Computed values

rhombohedral manganese sulfide (MnS) (space group R-3m, rhombohedral), neutral H in an interstitial position (H_i), cell size N_atoms = 28; HSE06; calculated max. energy gap near EF 2.376 eV; calculated HOMO-LUMO energy gap ΔEHL 2.376 eV; total spin moment per cell 1 μ_B; largest atomic spin magnetic moment 4.398 μ_B
rhombohedral ordered CuIn0.5Al0.5O2 (space group R-3m, rhombohedral); SCAN; calculated max. energy gap near EF 0.950 eV; calculated HOMO-LUMO energy gap ΔEHL 0.950 eV
SnGe3Si2N8 (space group Pm); PBEsol0; calculated max. energy gap near EF 4.378 eV; calculated HOMO-LUMO energy gap ΔEHL 4.378 eV
tetragonal calcium tungstate (CaWO4) (space group I4_1/a, tetragonal); HSE06@PBE; calculated max. energy gap near EF 5.838 eV; calculated HOMO-LUMO energy gap ΔEHL 5.838 eV
rock-salt BaTe (space group Fm-3m), neutral Ba vacancy, 32-atom cell; PBE; calculated max. energy gap near EF 1.746 eV; calculated HOMO-LUMO energy gap ΔEHL 0.000 eV
tetragonal ordered In0.5Al0.5P (space group P-4m2, tetragonal), substitutional Ga impurity at the Al site (Ga_Al), 1/8 substitution; HSE06@PBE; calculated max. energy gap near EF 2.256 eV; calculated HOMO-LUMO energy gap ΔEHL 2.256 eV [experiment: In0.5Al0.5P (alloy, F-43m): smallest direct gap 2.69 eV (film, 5 K)]
trigonal In6As5Sb (space group P3m1, trigonal); r2SCANh; calculated max. energy gap near EF 0.278 eV; calculated HOMO-LUMO energy gap ΔEHL 0.278 eV
orthorhombic ordered Sn0.5Si0.5O2 (space group Cmmm, orthorhombic), neutral O vacancy defect (v_O) (4-fold site), cell size N_atoms = 24; HSE06@PBE; calculated max. energy gap near EF 3.438 eV; calculated HOMO-LUMO energy gap ΔEHL 3.438 eV
Ti3MnO8 (space group P63mc), neutral O vacancy (site 2 of 4), 24-atom cell; HSE03; calculated max. energy gap near EF 1.655 eV; calculated HOMO-LUMO energy gap ΔEHL 0.655 eV; total spin moment per cell 8 μ_B; largest atomic spin magnetic moment 3.675 μ_B
rhombohedral ordered Sc0.75Al0.25N (space group R-3m, rhombohedral), neutral Al vacancy defect (v_Al), cell size N_atoms = 32; r2SCAN+D3(BJ)-ATM (remark: doubtful: the moment doesn't fit the electron count, so bands are partly filled on this k-mesh); calculated max. energy gap near EF 0.596 eV; calculated HOMO-LUMO energy gap ΔEHL 0.000 eV
cubic ordered Ga0.25Al0.75N (space group P-43m, cubic), substitutional C impurity at the N site (C_N), 1/16 substitution; revTPSS; calculated max. energy gap near EF 2.474 eV; calculated HOMO-LUMO energy gap ΔEHL 0.000 eV [experiment: Ga0.25Al0.75N (alloy, wurtzite, P63mc): band gap 5.25 eV (film, 300 K, deep-UV photoluminescence)]
orthorhombic rubidium tetrafluoroborate (RbBF4) (space group Cmcm, orthorhombic), neutral Rb vacancy defect (v_Rb), cell size N_atoms = 36; r2SCAN; calculated max. energy gap near EF 8.560 eV; calculated HOMO-LUMO energy gap ΔEHL 0.000 eV
rhombohedral ordered ScGa0.5Al0.5S3 (space group R3, rhombohedral), neutral S vacancy defect (v_S) (site 2 of 2), cell size N_atoms = 30; HSE06; calculated max. energy gap near EF 2.195 eV; calculated HOMO-LUMO energy gap ΔEHL 2.195 eV
monoclinic Ga5AlN6 (space group Cm, monoclinic); PBE; calculated max. energy gap near EF 2.037 eV; calculated HOMO-LUMO energy gap ΔEHL 2.037 eV
sulvanite Cu3NbS4 (space group P-43m); PBE; calculated max. energy gap near EF 1.680 eV; calculated HOMO-LUMO energy gap ΔEHL 1.680 eV
tetragonal zinc fluoride, neutral O in an interstitial position (O_i), cell size N_atoms = 24; HSE06; calculated max. energy gap near EF 5.813 eV; calculated HOMO-LUMO energy gap ΔEHL 5.813 eV [experiment: undoped ZnF2 (P42/mnm): band gap 7.0 eV]